Relaxed structures from a DFT study of Au on Ta's site in LiTaO3 (R3c)

They can include metastable forms and reference structures, such as a clean host or a free molecule. Learned potentials proposed many of the starting structures, and made any amorphous part.

A periodic cell (AuLi16O48Ta15, charge +3, atomic moments summing to 0.9 μB), relaxed in r2SCAN with forces of up to 0.25 eV/Å left:
80
Lattice="5.1374 -8.8982 0 -5.1374 -8.8982 0 -5.1374 -2.9661 -9.201" pbc="T T T"
Li -2.683 -16.372 -9.125
Li -7.677 -16.162 -9.133
Li -5.094 -11.9 -9.116
Ta -2.647 -10.202 -8.686
Ta -5.263 -6.135 -8.644
Ta -5.107 -14.847 -8.483
Ta -7.694 -10.403 -8.435
O -0.101 -12.836 -7.901
O -1.345 -12.159 -7.586
O -4.104 -16.139 -7.477
O -6.756 -15.082 -7.516
O -1.636 -15.019 -7.477
O -4.505 -13.318 -7.492
O -6.685 -11.695 -7.47
O -4.11 -10.656 -7.513
O -1.913 -8.904 -7.481
O -7.042 -8.849 -7.489
O -4.142 -7.199 -7.51
O -4.213 -19.365 -7.349
Li -5.157 -17.711 -6.862
Li -2.677 -13.496 -6.817
Li -7.412 -13.404 -6.761
Li -5.106 -8.917 -6.829
Ta -2.528 -16.339 -6.164
Ta -5.062 -11.854 -6.17
Ta -2.567 -7.426 -6.186
Au 0.074 -11.785 -6.145
O -3.194 -5.827 -5.287
O -3.11 -14.73 -5.198
O -6.099 -13.181 -5.203
O -3.398 -12.096 -5.211
O -5.714 -10.336 -5.214
O -3.563 -8.726 -5.206
O -6.04 -7.63 -5.181
O -0.931 -7.627 -5.191
O -3.358 -3.048 -5.191
O -3.566 -17.588 -5.149
O -0.785 -13.183 -5.059
O -0.705 -10.333 -5.067
Li -5.098 -14.836 -4.817
Li -7.643 -10.314 -4.571
Li -5.065 -6.013 -4.557
Li -2.598 -10.39 -4.527
Ta -5.109 -8.906 -3.872
Ta -0.022 -8.919 -3.878
Ta -2.588 -4.422 -3.924
Ta -2.655 -13.344 -3.775
O 0.894 -13.562 -2.956
O -1.621 -18.039 -2.912
O -1.585 -14.657 -2.89
O -4.102 -10.196 -2.865
O 0.991 -10.207 -2.878
O -1.636 -9.073 -2.854
O -4.506 -7.374 -2.876
O 0.689 -7.357 -2.873
O -1.621 -5.802 -2.897
O -1.946 -2.928 -2.947
O -4.268 -13.503 -2.843
O -1.942 -11.822 -2.842
Li -2.508 -16.353 -2.557
Li -5.201 -11.771 -2.41
Li -0.007 -11.867 -2.298
Li -2.644 -7.453 -2.243
Ta -0.114 -6.04 -1.701
Ta 0.004 -14.81 -1.571
Ta 2.524 -10.413 -1.601
Ta -2.525 -10.365 -1.534
O -0.915 -1.821 -0.762
O -0.992 -16.168 -0.605
O -0.651 -13.299 -0.605
O 1.568 -11.744 -0.615
O -0.896 -10.571 -0.576
Li -5.129 -8.958 -0.615
O 1.991 -8.874 -0.562
O -3.19 -8.816 -0.574
O -0.993 -7.264 -0.553
O -3.526 -6.157 -0.554
O 1.6 -6.031 -0.585
O -0.745 -4.493 -0.591
O -3.58 -11.58 -0.449

A periodic cell (AuLi16O48Ta15, charge +3, atomic moments summing to 2.5 μB), relaxed in r2SCAN with forces of up to 0.19 eV/Å left:
80
Lattice="5.1374 -8.8982 0 -5.1374 -8.8982 0 -5.1374 -2.9661 -9.201" pbc="T T T"
Li -7.679 -16.27 -9.166
Li -2.618 -16.319 -9.16
Li -5.105 -11.908 -9.157
Ta -5.14 -14.831 -8.504
Ta -7.69 -10.385 -8.499
Ta -2.577 -10.373 -8.496
Ta -5.148 -5.947 -8.499
O -4.319 -19.417 -7.548
O -4.086 -16.098 -7.517
O -6.762 -15.1 -7.521
O -1.595 -14.978 -7.459
O -4.558 -13.28 -7.525
O -1.574 -11.83 -7.543
O -6.776 -11.689 -7.456
O -4.212 -10.604 -7.515
O -1.899 -8.919 -7.461
O -7.071 -8.839 -7.519
O -4.12 -7.241 -7.508
O -4.374 -4.347 -7.543
Li -5.109 -17.685 -6.925
Li -7.621 -13.424 -6.925
Li -2.683 -13.385 -6.929
Li -5.135 -8.905 -6.836
Au 0.002 -11.871 -6.35
Ta -2.544 -16.324 -6.186
Ta -5.141 -11.849 -6.184
Ta -2.582 -7.435 -6.186
O -3.607 -17.614 -5.231
O -3.141 -14.736 -5.219
O -0.842 -13.259 -5.191
O -6.202 -13.155 -5.207
O -3.495 -12.112 -5.223
O -0.784 -10.432 -5.209
O -5.758 -10.32 -5.214
O -3.582 -8.724 -5.204
O -0.911 -7.69 -5.211
O -6.062 -7.636 -5.201
O -3.168 -5.859 -5.232
O -3.503 -3.002 -5.197
Li -2.52 -19.17 -4.559
Li -5.133 -14.828 -4.644
Li -2.68 -10.401 -4.556
Li -5.059 -6.027 -4.562
Ta -5.138 -8.899 -3.862
Ta -2.664 -13.353 -3.827
Ta 0.046 -8.81 -3.828
Ta -2.518 -4.537 -3.824
O 0.899 -13.531 -2.981
O -1.895 -11.805 -2.983
O 0.997 -10.25 -2.983
O -1.651 -18.016 -2.916
O -1.585 -14.644 -2.916
O -4.265 -13.534 -2.862
O -4.122 -10.216 -2.908
O -1.613 -9.108 -2.934
O -4.498 -7.349 -2.92
O 0.692 -7.33 -2.863
O -1.557 -5.828 -2.857
O -1.938 -2.942 -2.931
Li -2.515 -16.33 -2.28
Li -0.002 -11.865 -2.284
Li -5.154 -11.816 -2.289
Li -2.604 -7.461 -2.288
Ta -0.019 -14.827 -1.588
Ta -2.552 -10.376 -1.589
Ta 2.574 -10.409 -1.591
Ta 0.005 -5.933 -1.503
O -1.016 -16.145 -0.628
O -0.639 -13.29 -0.632
O -3.561 -11.68 -0.594
O 1.566 -11.706 -0.626
O -0.916 -10.585 -0.625
O 1.949 -8.863 -0.603
O -3.182 -8.834 -0.641
O -0.981 -7.27 -0.554
O -3.516 -6.144 -0.591
O 1.656 -6.115 -0.554
O -0.663 -4.403 -0.563
O -0.921 -1.708 -0.63
Li -5.13 -8.899 -0.121

A periodic cell (AuLi16O48Ta15, charge -4), relaxed in r2SCAN with forces of up to 0.18 eV/Å left:
80
Lattice="5.1374 -8.8982 0 -5.1374 -8.8982 0 -5.1374 -2.9661 -9.201" pbc="T T T"
Li -5.091 -11.816 -9.171
Li -2.553 -7.484 -9.123
Li -7.614 -7.409 -9.11
Li -5.041 -2.986 -8.912
Ta -5.11 -14.838 -8.472
Ta -7.674 -10.368 -8.464
Ta -2.541 -10.421 -8.523
Ta -5.079 -5.883 -8.453
O -1.87 -12.173 -8.056
O -4.138 -19.271 -7.633
O -1.929 -8.791 -7.562
O -4.419 -4.413 -7.64
O -4.08 -16.151 -7.478
O -1.6 -15.056 -7.478
O -6.715 -15.05 -7.467
O -4.479 -13.318 -7.452
O -4.177 -10.621 -7.499
O -6.958 -8.827 -7.495
O -4.106 -7.253 -7.474
O -6.696 -11.689 -7.43
Li -5.109 -17.797 -6.895
Li -2.603 -13.512 -6.885
Li -5.062 -8.909 -6.887
Li -2.924 -4.007 -6.661
Au -1.084 -11.382 -6.442
Ta -2.521 -16.337 -6.158
Ta -2.51 -7.411 -6.184
Ta -5.117 -11.901 -6.14
O -3.509 -17.643 -5.184
O -3.198 -14.809 -5.199
O -6.058 -13.228 -5.15
O -5.74 -10.334 -5.182
O -3.515 -8.752 -5.195
O -0.869 -7.657 -5.202
O -6.008 -7.614 -5.173
O -3.162 -5.918 -5.176
O -3.518 -12.09 -5.115
O -0.965 -13.34 -4.964
O -3.348 -3.168 -5.025
O -0.629 -10.333 -4.848
Li 2.566 -10.387 -4.583
Li -5.032 -5.942 -4.631
Li 0.047 -5.94 -4.452
Li -2.591 -10.38 -4.406
Ta -2.458 -13.384 -3.858
Li 0.121 -11.91 -3.862
Ta -5.083 -8.899 -3.853
Ta -2.55 -4.403 -3.881
Ta 0.043 -8.907 -3.813
O -1.569 -18.007 -2.89
O -4.21 -13.563 -2.876
O 0.936 -13.571 -2.895
O -1.907 -11.798 -2.883
O -4.054 -10.199 -2.891
O 1.121 -10.238 -2.907
O -4.45 -7.366 -2.891
O 0.736 -7.33 -2.927
O -1.504 -5.836 -2.903
O -1.571 -9.042 -2.754
O -1.846 -2.967 -2.798
O -1.601 -14.713 -2.735
Li -2.505 -7.37 -2.184
Li 2.56 -7.446 -2.208
Li 0.058 -2.978 -2.191
Ta 0.049 -14.805 -1.556
Ta 0.014 -5.904 -1.6
Ta -2.482 -10.403 -1.526
Ta 2.609 -10.406 -1.548
O 1.869 -8.785 -0.788
O -3.393 -6.096 -0.666
O -0.81 -1.748 -0.704
O -0.915 -16.162 -0.551
O -3.484 -11.763 -0.613
O -3.169 -8.871 -0.572
O -0.938 -7.273 -0.614
O 1.673 -6.167 -0.583
O -0.617 -4.425 -0.59
O -0.6 -13.333 -0.514
O 1.673 -11.672 -0.478
O -0.878 -10.549 -0.5

A periodic cell (AuLi38O114Ta37, charge -2), relaxed in r2SCAN:
190
Lattice="7.706 10.3812 4.6005 12.8434 -1.483 -4.6005 -5.1374 11.8642 -4.6005" pbc="T T T"
Li 7.763 10.276 -9.054
O 8.625 8.775 -7.827
O 6.126 10.507 -7.503
O 8.641 11.654 -7.492
Li 10.25 8.928 -6.851
Li 5.209 8.881 -6.832
Li 7.687 13.265 -6.771
Ta 10.267 5.925 -6.185
Ta 2.579 10.383 -6.187
Au 7.708 10.351 -6.23
Ta 10.258 14.824 -6.172
O 12.205 3.007 -5.224
O 9.273 4.601 -5.213
O 6.788 5.72 -5.226
O 11.921 5.718 -5.229
O 9.625 7.443 -5.219
O 4.494 7.464 -5.218
O 6.704 8.994 -5.167
O 11.858 9.05 -5.219
O 1.576 9.072 -5.223
O -0.93 10.174 -5.225
O 4.208 10.183 -5.205
O 9.399 10.171 -5.185
O 1.929 11.922 -5.231
O 12.196 11.902 -5.224
O 4.129 13.546 -5.22
O 9.26 13.534 -5.196
O 11.92 14.617 -5.227
O 6.788 14.819 -5.169
O 9.647 16.378 -5.226
O 11.845 17.962 -5.223
O 6.817 12.282 -5.14
Li 2.588 7.435 -4.553
Li 7.716 7.418 -4.598
Li 12.834 7.41 -4.562
Li -0.001 11.857 -4.566
Li 5.083 11.881 -4.579
Li 10.222 11.867 -4.591
Li 12.838 16.312 -4.569
Li 10.278 2.964 -4.546
Li 7.745 16.371 -4.521
Ta 7.713 4.446 -3.869
Ta 12.851 4.449 -3.887
Ta -0.01 8.88 -3.894
Ta 5.197 8.923 -3.896
Ta 10.243 8.935 -3.905
Ta -2.578 13.329 -3.869
Ta 2.566 13.349 -3.889
Ta 7.631 13.334 -3.888
Ta 12.839 13.341 -3.885
Ta 15.457 17.735 -3.912
Ta 10.271 17.819 -3.885
Ta 10.306 -0.002 -3.849
O 16.436 16.375 -2.953
O 3.479 17.569 -2.95
O 8.636 -0.192 -2.919
O 5.786 1.534 -2.923
O 10.927 1.551 -2.92
O 3.572 3.119 -2.925
O 8.711 3.138 -2.918
O 13.839 3.121 -2.918
O 6.055 4.246 -2.921
O 11.191 4.254 -2.943
O 3.223 5.974 -2.911
O 8.347 5.987 -2.92
O 13.496 5.979 -2.927
O 1.011 7.576 -2.924
O 6.129 7.57 -2.893
O 11.285 7.58 -2.929
O -1.64 8.675 -2.914
O 3.502 8.688 -2.919
O 8.629 8.69 -2.901
O 13.77 8.699 -2.926
O 0.647 10.429 -2.93
O 10.928 10.434 -2.908
O 16.058 10.428 -2.909
O 5.784 10.462 -2.907
O -1.549 12.024 -2.927
O 3.582 12.035 -2.927
O 8.699 12.037 -2.913
O 13.848 12.025 -2.919
O 0.925 13.144 -2.923
O 11.194 13.148 -2.922
O 16.333 13.146 -2.898
O -1.932 14.874 -2.919
O 3.224 14.874 -2.935
O 13.485 14.872 -2.931
O 8.362 14.973 -2.913
O 0.993 16.444 -2.942
O 6.123 16.515 -2.885
O 11.283 16.492 -2.928
O 8.635 17.636 -2.918
O 13.798 17.586 -2.907
O 10.941 19.344 -2.926
O 6.057 13.242 -2.759
Li 7.72 1.498 -2.266
Li 0.015 5.929 -2.261
Li 5.139 5.931 -2.258
Li 10.274 5.948 -2.279
Li 15.415 5.932 -2.259
Li 2.583 10.377 -2.278
Li 7.709 10.394 -2.294
Li 12.843 10.385 -2.262
Li -0.015 14.82 -2.267
Li 10.267 14.847 -2.28
Li 15.402 14.814 -2.252
Li 7.703 19.289 -2.264
Li 5.125 14.877 -2.221
Ta 0.006 2.955 -1.573
Ta 5.131 2.964 -1.582
Ta 10.318 2.996 -1.551
Ta 2.586 7.436 -1.594
Ta 7.697 7.418 -1.577
Ta 12.825 7.423 -1.603
Ta 17.997 7.416 -1.571
Ta 0.009 11.849 -1.58
Ta 5.144 11.899 -1.569
Ta 10.262 11.87 -1.594
Ta 15.421 11.863 -1.566
Ta 2.563 16.291 -1.596
Ta 7.731 16.285 -1.596
Ta 12.854 16.333 -1.589
Ta 5.123 20.728 -1.585
O 4.143 19.313 -0.774
O 1.887 17.808 -0.685
O 1.939 0.042 -0.644
O 4.14 1.642 -0.618
O 1.65 2.753 -0.609
O 6.779 2.767 -0.622
O 4.484 4.498 -0.63
O 9.608 4.531 -0.645
O 1.57 6.099 -0.626
O 6.702 6.086 -0.617
O 11.839 6.099 -0.626
O 4.218 7.208 -0.615
O 9.347 7.227 -0.621
O 14.487 7.218 -0.63
O 7.052 8.95 -0.614
O 17.356 8.948 -0.606
O 1.922 8.95 -0.62
O 12.203 8.957 -0.63
O 4.131 10.548 -0.615
O 9.267 10.548 -0.622
O 14.41 10.542 -0.62
O 19.559 10.536 -0.605
O 1.656 11.665 -0.621
O 6.782 11.661 -0.599
O 11.917 11.666 -0.62
O 17.064 11.653 -0.609
O 4.46 13.385 -0.567
O 9.63 13.405 -0.623
O 14.765 13.393 -0.614
O 1.563 14.969 -0.63
O 6.706 15.009 -0.589
O 11.845 14.997 -0.626
O 4.214 16.082 -0.628
O 9.367 16.129 -0.596
O 7.08 17.865 -0.627
O 1.655 20.52 -0.646
Li 2.569 4.448 0.04
Li 7.707 4.452 0.025
Li 5.132 8.901 0.038
Li 10.277 8.905 0.027
Li 15.42 8.908 0.031
Li 7.71 13.353 0.039
Li 12.841 13.353 0.031
Li 5.157 17.757 0.012
Li 2.557 13.346 0.061
Ta 5.134 5.926 0.724
Ta 10.27 5.939 0.712
Ta 2.582 10.38 0.717
Ta 7.702 10.382 0.721
Ta 12.832 10.386 0.718
Ta 5.138 14.823 0.737
Ta 10.284 14.837 0.713
O 10.937 7.486 1.634
O 3.487 5.724 1.675
O 5.778 7.459 1.671
O 3.573 9.057 1.678
O 8.707 9.058 1.667
O 13.848 9.067 1.675
O 6.055 10.18 1.682
O 11.195 10.17 1.67
O 8.357 11.911 1.682
O 6.141 13.495 1.691
O 8.638 14.617 1.683
O 5.804 16.343 1.688
Li 7.718 7.385 2.337
Li 10.279 11.85 2.343
Li 5.135 11.858 2.359

A periodic cell (AuLi38O114Ta37), relaxed in r2SCAN with forces of up to 0.11 eV/Å left:
190
Lattice="7.706 10.3812 4.6005 12.8434 -1.483 -4.6005 -5.1374 11.8642 -4.6005" pbc="T T T"
Li 7.711 10.375 -9.161
O 8.394 8.948 -7.523
O 6.118 10.503 -7.519
O 8.605 11.696 -7.522
Li 5.154 8.886 -6.839
Li 10.277 8.913 -6.847
Li 7.687 13.343 -6.843
Au 7.706 10.383 -6.281
Ta 10.277 5.932 -6.18
Ta 2.571 10.377 -6.18
Ta 10.271 14.829 -6.18
O 12.2 3.016 -5.224
O 9.272 4.608 -5.222
O 6.785 5.72 -5.226
O 11.922 5.726 -5.224
O 4.505 7.464 -5.224
O 9.631 7.459 -5.219
O 6.721 9.015 -5.22
O 1.567 9.059 -5.222
O 11.836 9.067 -5.222
O -0.919 10.175 -5.223
O 4.213 10.177 -5.217
O 9.38 10.213 -5.217
O 1.926 11.914 -5.224
O 7.014 11.917 -5.22
O 12.205 11.915 -5.228
O 4.131 13.51 -5.225
O 9.276 13.508 -5.217
O 6.781 14.614 -5.224
O 11.924 14.622 -5.224
O 9.632 16.361 -5.224
O 11.841 17.954 -5.222
Li 10.276 2.97 -4.567
Li 2.578 7.417 -4.566
Li 7.718 7.416 -4.593
Li 12.837 7.42 -4.566
Li 0.006 11.86 -4.567
Li 5.136 11.852 -4.596
Li 10.268 11.873 -4.596
Li 7.705 16.303 -4.567
Li 12.839 16.309 -4.567
Ta 10.266 0.017 -3.882
Ta 12.845 4.449 -3.882
Ta 7.707 4.452 -3.881
Ta -0.001 8.894 -3.882
Ta 5.169 8.916 -3.896
Ta 10.241 8.916 -3.896
Ta -2.549 13.345 -3.883
Ta 2.57 13.342 -3.882
Ta 7.706 13.309 -3.896
Ta 12.838 13.346 -3.882
Ta 10.271 17.798 -3.882
Ta 15.398 17.778 -3.882
O 8.622 -0.205 -2.923
O 5.779 1.529 -2.92
O 10.92 1.529 -2.925
O 3.568 3.125 -2.916
O 8.708 3.124 -2.925
O 13.843 3.125 -2.919
O 6.057 4.242 -2.922
O 11.195 4.241 -2.924
O 3.214 5.979 -2.925
O 8.351 5.979 -2.923
O 13.483 5.983 -2.925
O 1.006 7.578 -2.922
O 6.146 7.573 -2.927
O 11.268 7.593 -2.927
O -1.648 8.694 -2.921
O 3.509 8.69 -2.929
O 8.626 8.691 -2.908
O 13.765 8.694 -2.924
O 0.643 10.43 -2.925
O 5.783 10.429 -2.908
O 10.918 10.436 -2.93
O 16.058 10.427 -2.919
O -1.569 12.024 -2.922
O 3.569 12.024 -2.92
O 8.708 12.023 -2.905
O 13.846 12.024 -2.92
O 0.919 13.141 -2.926
O 6.053 13.136 -2.929
O 11.196 13.143 -2.922
O 16.335 13.14 -2.919
O -1.921 14.882 -2.924
O 3.213 14.879 -2.923
O 8.34 14.863 -2.93
O 13.489 14.88 -2.927
O 1.002 16.476 -2.917
O 6.138 16.473 -2.922
O 11.278 16.474 -2.922
O 16.415 16.469 -2.92
O 3.49 17.593 -2.918
O 8.627 17.585 -2.924
O 13.765 17.593 -2.922
O 10.922 19.326 -2.921
Li 7.703 1.483 -2.264
Li 0.003 5.933 -2.266
Li 5.138 5.935 -2.27
Li 10.276 5.939 -2.272
Li 15.407 5.933 -2.265
Li 2.574 10.374 -2.272
Li 7.705 10.379 -2.28
Li 12.838 10.379 -2.27
Li 0.002 14.83 -2.264
Li 5.14 14.826 -2.27
Li 10.266 14.826 -2.272
Li 15.411 14.826 -2.264
Li 7.706 19.274 -2.266
Ta -0.004 2.963 -1.578
Ta 5.141 2.972 -1.584
Ta 10.274 2.971 -1.577
Ta 2.578 7.422 -1.588
Ta 7.702 7.413 -1.581
Ta 12.832 7.417 -1.589
Ta 17.984 7.411 -1.578
Ta 0.006 11.86 -1.577
Ta 5.14 11.867 -1.582
Ta 10.277 11.859 -1.581
Ta 15.404 11.861 -1.584
Ta 2.574 16.305 -1.584
Ta 7.709 16.3 -1.589
Ta 12.838 16.307 -1.576
Ta 5.138 20.764 -1.578
O 1.927 0.053 -0.625
O 4.136 1.644 -0.615
O 1.638 2.754 -0.606
O 6.783 2.761 -0.62
O 4.493 4.497 -0.622
O 9.627 4.497 -0.622
O 1.569 6.099 -0.622
O 6.702 6.088 -0.621
O 11.838 6.092 -0.624
O 4.22 7.21 -0.622
O 9.35 7.206 -0.619
O 14.484 7.207 -0.623
O 1.928 8.949 -0.626
O 7.062 8.944 -0.62
O 12.198 8.948 -0.623
O 17.347 8.94 -0.607
O 4.135 10.546 -0.618
O 9.275 10.54 -0.617
O 14.411 10.539 -0.619
O 19.54 10.539 -0.623
O 1.651 11.662 -0.621
O 6.784 11.66 -0.619
O 11.927 11.657 -0.622
O 17.058 11.657 -0.616
O 4.493 13.4 -0.624
O 9.636 13.393 -0.62
O 14.768 13.392 -0.621
O 1.57 14.991 -0.619
O 6.704 14.987 -0.621
O 11.844 14.985 -0.619
O 4.217 16.108 -0.62
O 9.356 16.104 -0.625
O 1.926 17.844 -0.617
O 7.068 17.839 -0.624
O 4.136 19.451 -0.605
O 1.653 20.552 -0.623
Li 7.704 4.449 0.037
Li 2.566 4.45 0.034
Li 5.138 8.9 0.033
Li 10.273 8.895 0.033
Li 15.412 8.893 0.034
Li 2.572 13.347 0.037
Li 7.709 13.345 0.033
Li 12.844 13.343 0.037
Li 5.142 17.797 0.035
Ta 5.135 5.934 0.72
Ta 10.275 5.933 0.72
Ta 2.57 10.377 0.719
Ta 7.705 10.38 0.718
Ta 12.84 10.378 0.72
Ta 5.139 14.828 0.72
Ta 10.27 14.829 0.72
O 3.488 5.727 1.678
O 5.783 7.463 1.679
O 10.918 7.464 1.679
O 3.572 9.059 1.682
O 8.709 9.059 1.681
O 13.845 9.057 1.68
O 6.059 10.174 1.68
O 11.195 10.176 1.68
O 8.349 11.912 1.679
O 6.138 13.506 1.682
O 8.627 14.622 1.68
O 5.783 16.362 1.677
Li 7.707 7.416 2.335
Li 5.138 11.86 2.335
Li 10.271 11.863 2.334

A periodic cell (AuLi38O114Ta37, charge +2, atomic moments summing to 1.7 μB), relaxed in r2SCAN:
190
Lattice="7.706 10.3812 4.6005 12.8434 -1.483 -4.6005 -5.1374 11.8642 -4.6005" pbc="T T T"
O 8.453 8.969 -7.545
O 6.127 10.446 -7.539
O 8.567 11.69 -7.52
Li 5.048 8.876 -6.945
Li 7.738 13.419 -6.925
Li 10.319 8.902 -6.842
Au 7.74 10.341 -6.319
Ta 10.285 5.932 -6.182
Ta 2.564 10.375 -6.184
Ta 10.271 14.831 -6.182
O 4.253 10.145 -5.253
O 9.422 10.221 -5.267
O 12.189 3.011 -5.213
O 9.277 4.611 -5.217
O 6.803 5.706 -5.22
O 11.929 5.724 -5.219
O 4.568 7.507 -5.235
O 9.645 7.462 -5.227
O 6.884 8.965 -5.185
O 1.578 9.054 -5.207
O 11.842 9.07 -5.219
O -0.91 10.183 -5.217
O 6.97 11.765 -5.164
O 1.937 11.905 -5.211
O 12.205 11.923 -5.211
O 4.121 13.498 -5.216
O 9.23 13.485 -5.248
O 6.787 14.545 -5.229
O 11.909 14.616 -5.215
O 9.617 16.348 -5.209
O 11.839 17.949 -5.217
Li 10.275 2.976 -4.581
Li 2.557 7.399 -4.567
Li 12.847 7.419 -4.562
Li 0.022 11.857 -4.569
Li 10.257 11.883 -4.588
Li 7.686 16.338 -4.577
Li 12.816 16.298 -4.583
Li 7.791 7.306 -4.536
Li 5.047 11.842 -4.544
Ta 10.272 0.004 -3.884
Ta 7.719 4.431 -3.882
Ta 12.824 4.453 -3.871
Ta 0.009 8.92 -3.859
Ta 10.268 8.912 -3.906
Ta -2.522 13.33 -3.903
Ta 2.56 13.343 -3.875
Ta 12.841 13.346 -3.874
Ta 10.263 17.788 -3.883
Ta 15.398 17.753 -3.918
Ta 5.064 8.898 -3.846
Ta 7.76 13.419 -3.833
O 8.581 8.702 -2.984
O 5.821 10.449 -2.988
O 8.638 -0.216 -2.912
O 5.775 1.532 -2.913
O 10.955 1.475 -2.876
O 3.57 3.135 -2.91
O 8.728 3.1 -2.924
O 13.853 3.14 -2.923
O 6.066 4.236 -2.912
O 11.191 4.219 -2.906
O 3.211 6.006 -2.931
O 8.346 5.976 -2.929
O 13.468 5.986 -2.923
O 1.005 7.584 -2.908
O 6.123 7.589 -2.931
O 11.254 7.598 -2.918
O -1.637 8.698 -2.909
O 3.474 8.729 -2.897
O 13.766 8.694 -2.924
O 0.653 10.446 -2.91
O 10.907 10.441 -2.934
O 16.068 10.425 -2.912
O -1.565 12.023 -2.916
O 3.58 12.023 -2.929
O 8.705 12.023 -2.935
O 13.853 12.033 -2.91
O 0.913 13.148 -2.917
O 6.081 13.138 -2.944
O 16.346 13.131 -2.916
O 11.196 13.154 -2.917
O -1.944 14.866 -2.912
O 3.215 14.88 -2.912
O 8.397 14.894 -2.896
O 13.495 14.901 -2.929
O 1.007 16.482 -2.919
O 6.157 16.473 -2.931
O 11.295 16.496 -2.905
O 16.422 16.481 -2.922
O 3.491 17.598 -2.915
O 8.622 17.59 -2.913
O 13.794 17.638 -2.891
O 10.895 19.331 -2.932
Li 7.697 1.466 -2.262
Li -0.005 5.931 -2.264
Li 5.129 5.935 -2.269
Li 10.27 5.938 -2.262
Li 15.4 5.935 -2.267
Li 7.714 10.386 -2.271
Li 12.839 10.38 -2.271
Li -0.005 14.841 -2.26
Li 5.15 14.835 -2.273
Li 15.429 14.82 -2.266
Li 7.706 19.289 -2.262
Li 2.559 10.408 -2.227
Li 10.307 14.849 -2.224
Ta -0.011 2.963 -1.571
Ta 5.148 2.983 -1.586
Ta 10.254 2.954 -1.57
Ta 2.545 7.392 -1.551
Ta 7.693 7.415 -1.583
Ta 12.837 7.426 -1.581
Ta 17.985 7.402 -1.578
Ta 0.015 11.879 -1.564
Ta 5.149 11.878 -1.582
Ta 10.285 11.862 -1.577
Ta 15.415 11.854 -1.577
Ta 2.583 16.295 -1.59
Ta 12.87 16.295 -1.582
Ta 5.152 20.774 -1.577
Ta 7.697 16.354 -1.549
O 1.922 0.057 -0.626
O 4.128 1.645 -0.604
O 1.62 2.746 -0.582
O 6.782 2.756 -0.615
O 4.486 4.493 -0.613
O 9.64 4.476 -0.603
O 1.562 6.074 -0.609
O 6.69 6.097 -0.633
O 11.824 6.101 -0.63
O 4.21 7.208 -0.618
O 9.342 7.205 -0.632
O 14.482 7.2 -0.625
O 1.928 8.945 -0.611
O 17.353 8.923 -0.591
O 7.066 8.951 -0.631
O 12.198 8.954 -0.617
O 4.144 10.548 -0.634
O 9.272 10.546 -0.628
O 14.416 10.538 -0.612
O 19.537 10.53 -0.628
O 17.068 11.646 -0.592
O 1.658 11.666 -0.615
O 6.791 11.657 -0.63
O 11.927 11.659 -0.623
O 4.506 13.403 -0.639
O 9.646 13.406 -0.62
O 14.777 13.387 -0.615
O 1.565 15.003 -0.615
O 6.708 14.996 -0.626
O 11.849 15.02 -0.606
O 4.217 16.114 -0.616
O 9.349 16.116 -0.61
O 1.923 17.849 -0.601
O 7.051 17.865 -0.607
O 4.146 19.464 -0.592
O 1.662 20.547 -0.633
Li 2.555 4.434 0.049
Li 7.701 4.456 0.037
Li 5.142 8.9 0.035
Li 10.268 8.901 0.029
Li 15.414 8.882 0.036
Li 7.713 13.345 0.036
Li 12.844 13.346 0.039
Li 2.581 13.355 0.04
Li 5.141 17.809 0.05
Ta 5.13 5.932 0.725
Ta 10.28 5.94 0.726
Ta 2.576 10.376 0.727
Ta 7.709 10.383 0.724
Ta 12.847 10.381 0.724
Ta 5.146 14.836 0.724
Ta 10.265 14.835 0.733
O 3.485 5.718 1.693
O 5.782 7.459 1.678
O 10.919 7.465 1.686
O 3.577 9.059 1.685
O 8.718 9.062 1.678
O 13.85 9.063 1.693
O 6.061 10.168 1.68
O 11.2 10.18 1.685
O 8.349 11.917 1.679
O 6.144 13.508 1.677
O 8.629 14.626 1.697
O 5.789 16.366 1.676
Li 7.709 7.429 2.303
Li 5.152 11.857 2.322
Li 10.265 11.866 2.311
Li 7.7 10.379 4.555
